1. FeMnKAs₂ [Cccm]: r2SCAN theoretical VBM–CBM gap 0.73 eV
2. AlAuTe₂ [I4̄2d]: r2SCAN+rVV10 total magnetic moment per atom 0.00 μ_B/atom
3. marcasite-type nickel diselenide [Pnnm]: r2SCAN maximum on-site magnetic moment 1.17 μ_B, magnetization 0.00 T
4. β2-ThNa₂F₆: PBE0 theoretical minimum direct band gap 9.89 eV, volumetric mass density 5.41 g/cm3, energy above the lowest-energy combination of other phases -25 meV atom⁻¹
5. Al2CrSe4 [I-4]: r2SCAN total magnetic moment per atom 0.57 μ_B/atom
6. ReLi₂O₃ [C2/m], transition: Néel: PBE linear response, Monte Carlo Néel temperature from linear-response theory 271 K
7. Zn₂IrMg [I4/mmm]: r2SCAN volume per atom 14.3 Å^3/atom
8. La3Au4InSn2 [P3m1]: r2SCAN formation enthalpy -0.85 eV per atom
9. strontium carbonate [R32]: PBE volume per atom 14.9 Å^3/atom [experimental value: SrCO3 (Pnma): volume = 12.95 Å³/atom (diffraction)]
10. MnRh2Se4 [Cm]: r2SCAN+rVV10 volume per atom 18.5 Å^3/atom
11. Os₃TaZr₃Si₂ [P6̄2m]: r2SCAN formation enthalpy -0.71 eV per atom
12. Th2Fe12Co3Ga2 [R-3m]: r2SCAN formation enthalpy -0.07 eV per atom
13. CoOs₂Ge [I4/mcm]: r2SCAN maximum on-site magnetic moment 1.67 μ_B, magnetization 0.00 T, magnitude of the spin polarization at the Fermi level 0.0 %, energy gain of the FM state over the most stable alternative spin configuration -15 meV per magnetic atom
14. Mn6Sb2Se3 [R3m]: r2SCAN+rVV10 formation enthalpy -0.48 eV per atom
15. scandium orthoniobate [C2/m]: r2SCAN bulk modulus B0 166 GPa
16. CaPt3 [Pm-3m]: r2SCAN formation enthalpy -0.63 eV per atom